crystal  symmetry  system  functional  result  experimental value
scandium iron germanide ScFeGe  P-62m  -  r²SCAN  largest atom-resolved magnetic moment 2.79 μ_B; saturation magnetic polarisation Js 0.00 T; absolute value of the spin polarization at EF 0.0 %; lowest energy among non-FM spin configurations, referenced to FM -9 meV per magnetic atom  ordered moment = 0.53 μB (hexagonal Fe2P-type, single crystal, for Fe, 4 K, single-crystal neutron diffraction)
sodium manganese scandium oxide NaMn2ScO6  Pmc21  -  r²SCAN  density ρ 4.73 g cm⁻³; cohesion energy 5.32 eV per atom  -
calcium manganese boride Ca3Mn2B10  P2/m  -  r²SCAN  density ρ 3.62 g cm⁻³; formation energy with respect to competing phases 134 meV atom⁻¹; cohesion energy 5.28 eV per atom; density of states at the Fermi level 0.24 per eV per atom  -
Cs3TlTeS  Pmn21  -  optB86b-vdW  density ρ 5.26 g cm⁻³; formation energy with respect to competing phases 23 meV atom⁻¹  -
sodium lutetium selenide NaLuSe2  R-3m  -  DD-r2SCANH with spin-orbit coupling  calculated band gap 3.1 eV  -
elpasolite Cs2KInF6  -  -  HSE  calculated minimum direct band gap 7.91 eV; density ρ 4.34 g cm⁻³; formation energy with respect to competing phases -26 meV atom⁻¹  -
YCu4In  F-43m  -  r²SCAN  volume 15 Å^3/atom  -
iron palladium fluoride Fe4PdF15  C2  -  r2SCAN+U  volume 13 Å^3/atom  -
Ca3MnO2(OH)5  P-1  -  r2SCAN+U+rVV10  net magnetic moment μ 0.0 μB per atom  -
LaAgO2  Pnma  -  r2SCANh  net magnetic moment μ 0.0 μB per atom  -
NbVO5  P-1  -  r²SCAN  E_f -2.6 eV per atom  -
yttrium aluminum silicide YAlSi  Cmcm  -  r²SCAN  density ρ 4.07 g cm⁻³; cohesion energy 4.79 eV per atom; density of states at the Fermi level 0.278 per eV per atom  -
calcium rhodium boride CaRh2B2  Fddd  -  r²SCAN  E_f -0.7 eV per atom  -
B19 MoIr  Pmma  -  r²SCAN  E_f -0.3 eV per atom  -
lanthanum platinum hydride La2Pt2H  Amm2  non-spin-polarized  r²SCAN  volume 21 Å^3/atom  -
LuSiH4Cl3  R-3  -  G0W0@r2SCAN  minimum over k of Ec(k) − Ev(k) in r2SCAN-based G0W0 8.51 eV; smallest vertical gap minus band gap by single-shot GW on r2SCAN orbitals 0.14 eV  -
BeGaBS4  I-4  -  r²SCAN  net magnetic moment μ 0.0 μB per atom  -
N2S5O6  P1  -  HSE  calculated minimum direct band gap 2.99 eV  -
Ce3Ni2Ge2N3  I4/mmm  -  r²SCAN  largest atom-resolved magnetic moment 0.80 μ_B; saturation magnetic polarisation Js 0.00 T; absolute value of the spin polarization at EF 0.0 %; lowest energy among non-FM spin configurations, referenced to FM -9 meV per magnetic atom  -
rubidium lithium manganese arsenide RbLiMn2As2  P4/nmm  -  r2SCAN+rVV10  volume 22 Å^3/atom  -
francium rubidium mercury fluoride Fr2RbHgF5  Pmc21  -  r²SCAN  net magnetic moment μ 0.0 μB per atom  -
GdOF  P2/m  -  the learned potential PET-OMATPES, at its own relaxed structure and not DFT's  V0 (MLIP-relaxed structure) 20.64 Å^3/atom; formation energy from a machine learning potential at its own optimized geometries -3.898 eV per atom; energy relative to competing phases from a machine-learning potential at its own optimized geometries 225 meV atom⁻¹  GdOF (R-3m): formation enthalpy = -1201 kJ/mol (powder, 298 K, oxide melt drop solution calorimetry)
NiAs-type TiSb  -  -  GGA-PBE  volume 22 Å^3/atom  volume = 22.91 Å³/atom (diffraction)
potassium lanthanum cobalt oxide KLaCo2O6  C2/c  -  r²SCAN  net magnetic moment μ 0.0 μB per atom  -